First-principles data

Q: What does r²SCAN+U give for CuCr2O4 (copper chromite) in Pnma?
A: The maximum local magnetic moment is 2.43 μ_B, the saturation magnetisation μ_0M_s is 0.83 T and the energy gain of the FM state over the most stable alternative spin configuration is -93.1 meV per magnetic atom.
Experiment gives CuCr2O4 (Fddd) an ordered moment of 2.61 μB (for Cr, 2 K, neutron powder diffraction). Experiment gives CuCr2O4 (tetragonally distorted normal spinel, I41/amd) a saturation moment per atom of 0.071 μB.

Q: What does r²SCAN+rVV10 give for InNbO3 in Pca2_1?
A: The mass per unit volume is 5.95 g cm⁻³, the decomposition energy ΔEd (compound minus competing phases) is 28 meV/atom and the cohesive energy Ec is 5.96 eV per atom.

Task: estimate the r²SCAN+rVV10 result for Bi2Ni2S5 in Cmc2_1.
Answer: maximum local magnetic moment 1.34 μ_B, saturation magnetisation μ_0M_s 0.00 T and energy gain of the FM state over the most stable alternative spin configuration -100 meV per magnetic atom

Q: What does r²SCAN+rVV10 give for Cu2Ni3S4 in P2_1/c?
A: The formation enthalpy is -0.35 eV per atom.

Q: What does r²SCAN+rVV10 give for BiCu(CO3)2 in P3_121?
A: The atomic volume is 11.4 A^3/atom.

Task: estimate the r²SCAN result for Tl4TiO4 in C2/m.
Answer: net magnetic moment μ 0.00 μB per atom

Q: What does r²SCAN give for MgBe2H6 in C2/c?
A: The atomic volume is 9.0 A^3/atom.

Task: estimate the r²SCAN+rVV10 result for the (12-32) face of Ca3Pm3TlGeN2 in R-3m.
Answer: γ_surf 1.27 J/m2

Task: estimate the r²SCAN result for SmCrCoSi2 in P4/nmm.
Answer: mass per unit volume 6.55 g cm⁻³, decomposition energy ΔEd (compound minus competing phases) 12 meV/atom and density of states at the Fermi energy 0.35 per eV per atom

Task: estimate the r²SCAN result for LaCu2Au4 in Pc.
Answer: mass per unit volume 13.60 g cm⁻³, decomposition energy ΔEd (compound minus competing phases) 24 meV/atom, cohesive energy Ec 4.09 eV per atom and density of states at the Fermi energy 0.40 per eV per atom

Q: What does r²SCAN+rVV10 give for La2AlSe5 in P2_1/c?
A: The computed Eg (direct) is 1.36 eV.

Q: What does r²SCAN+U give for Cu2OCl2 in Fddd?
A: The bulk modulus is 42 GPa.

Task: estimate the r²SCAN result for BaMn3Se4 in P-43m.
Answer: atomic volume 29.6 A^3/atom

Task: estimate the r²SCAN result for Ti13Mn5Cu6O4 in Cm.
Answer: atomic volume 13.0 A^3/atom

Q: What does r²SCAN+rVV10 give for LaTiSbS6 in P-1?
A: The atomic volume is 23.0 A^3/atom.

Q: What does r²SCAN give for TiV2O4 in Fd-3m?
A: The maximum local magnetic moment is 2.01 μ_B, the saturation magnetisation μ_0M_s is 0.00 T and the energy gain of the FM state over the most stable alternative spin configuration is -266 meV per magnetic atom.